Calculated properties

- Cs₃CrF₆ (Fm3̄m): PET-OMat-S (machine-learned potential) Poisson's ratio (Hill average) 0.383
- CdHg₃S₄ (Pm3̄m): WC volume 20.3 Å³ per atom
- ZrSHCl (R3m): r2SCAN+D3(BJ) formation energy -1.60 eV per atom
- PtGe2 (P-1), neutral Pt-on-Ge antisite (site 1 of 2), 36-atom cell, Ge-rich: DFT-PBEsol formation energy 2.17 eV
- CsNaPH (P3m1), Ca substituting for Na, 1 in 9: DFT (LDA) (remark: doubtful: the moment doesn't fit the electron count, so bands are partly filled on this k-mesh) net spin moment of the cell 0.527 μB, largest spin moment on one atom 0.031 μB
- TaNb₂, (001) film, ca. 10 Å thick, outermost niobium exchanged for nickel: HSE12 calculated band gap 0.00 eV
- PdAg4Sn (C2/m): DFT-PBEsol formation energy -0.11 eV per atom
- In₅P₂As₃ (Cm), neutral P on the In site (site 2 of 5), 30-site supercell: hybrid DFT (HSE06) (remark: doubtful) calculated widest gap near the Fermi level 0.689 eV, calculated gap between filled and empty levels 0.689 eV [lab value: In5P2As3 (alloy, F-43m): band gap 0.79 eV (film, 77 K, photoluminescence)]
- CoPS (P2₁/c): DFT-PBEsol calculated band gap 0.28 eV [lab value: CoPS (pyrite-type derivative, tetragonal): band gap 0.4 eV (298 K)]
- W₅Mo₂C₇ (P6̄m2): DFT (r2SCAN) formation energy -0.22 eV per atom
- Ga₆AlP₂As₅ (Cm), Si-for-P substitution (next to 1 Al and 3 Ga), site fraction 1/6: DFT (r2SCAN) lattice constant a 17.31 Å, lattice constant b 3.970 Å, lattice constant c 9.721 Å, mean distance from the doped site to its 4 nearest neighbours 2.392 Å, change in volume per atom 0.469 %
- Pb₇S₃Se₄ (C2/m): DFT (LDA) (remark: doubtful: it includes the strain energy of another functional's geometry) formation energy -0.52 eV per atom
- NiV₂S₄ (010) surface (C2/m), 7.9 Å thick layer: DFT (LDA) (remark: doubtful: it includes the strain energy of another functional's geometry) surface energy 1.03 J/m²
- zircon-type LaVO₄, Se-for-vanadium substitution, site fraction 1/8: rMS-RPBEl (remark: doubtful: it includes the strain energy of another functional's geometry) substitution energy 8.20 eV
- Bi₄S₅Se (C2/m): PET-OMat-S+D3(BJ) (machine-learned potential) volume 27.5 Å³ per atom
- FrRbMnF6 (F-43m), (110) surface, 9.4 Å film: DFT-PBEsol surface energy 0.13 J/m²
- Pb₃S₂Se (100) surface (Immm), 10.5 Å thick layer: HSEsol+SOC (remark: doubtful: the gap is so narrow that the bands may be crossed or inverted) calculated smallest direct gap 0.047 eV
- La₆IrTe₂ (P6̄2m): DFT-PBEsol lattice constant a 8.708 Å, lattice constant c 4.001 Å, density 8.094 g/cm³, mean distance to the nearest neighbour 3.127 Å, mean distance from La to its 2 nearest neighbours 3.105 Å
- In3Ga2AsSb4 (Imm2), (100) surface, 4.4 Å film: DFT-PBEsol surface energy 0.42 J/m²
- Bi₃Sb₂Te₂ (100) surface (C2/m), 14.4 Å thick layer: MVS density of states within about 0.2 eV of the Fermi level 0.219 states/eV per atom
- Pd₃Nb₆S₁₆Br₂ (P1), far configuration: HSE06+D3(BJ) (remark: doubtful: it includes the strain energy of another functional's geometry) interaction energy of the pair (negative for attraction) -0.180 eV
- HgS (001) surface (P4₂/mnm), 12.5 Å thick layer: r2SCAN-L calculated smallest direct gap 0.669 eV [lab value: bulk HgS (P3121): band gap 2.1 eV (red form)]
- Rb₂CaZn₂Se₄ (C2/m): DFT-PBEsol formation energy -1.18 eV per atom
- Pd4AgZn5 (P4/mmm): DFT (r2SCAN) density of states within about 0.4 eV of the Fermi level 0.252 states/eV per atom
- MgLaCuP2 (P3m1), (11-20) surface, 4.1 Å film: MACE-MPA-0 (machine-learned potential) surface energy 0.83 J/m²
- UNI, neutral U vacancy in a sheet, 24-site supercell: DFT-PBEsol height between the outermost atoms 5.966 Å, mean outward shift of the defect site's first shell of neighbours 0.218 Å, largest shift of a host atom 0.219 Å
- ThZn₄ (I4/mmm): DFT (r2SCAN) lattice constant a 4.254 Å, lattice constant c 10.21 Å, density 8.869 g/cm³, mean distance to the nearest neighbour 2.624 Å, shortest distance between two atoms 2.424 Å [lab value: a = 4.273, c = 10.359 Å (D13)]
- chalcopyrite AgAlSe₂ (I4̄2d), S-for-Se substitution, site fraction 1/16: DD-r2SCANH calculated widest gap near the Fermi level 2.809 eV, calculated gap between filled and empty levels 2.809 eV [lab value: undoped AgAlSe2 (I-42d): band gap 2.7 eV (powder, diffuse reflectance)]
- Sc₃PdNi₂ (P4/mmm): PET-OMat-S (machine-learned potential) volume 16.6 Å³ per atom
- HfZrAg (P4/mmm): MS-B86bl density of states within about 0.2 eV of the Fermi level 0.462 states/eV per atom
- La2Ag3Cu (Pmm2): DFT (r2SCAN) volume 23.9 Å³ per atom
- YZr4N4 (I4/m), (001) surface, 4.5 Å film: hybrid DFT (HSE06) work function 2.25 eV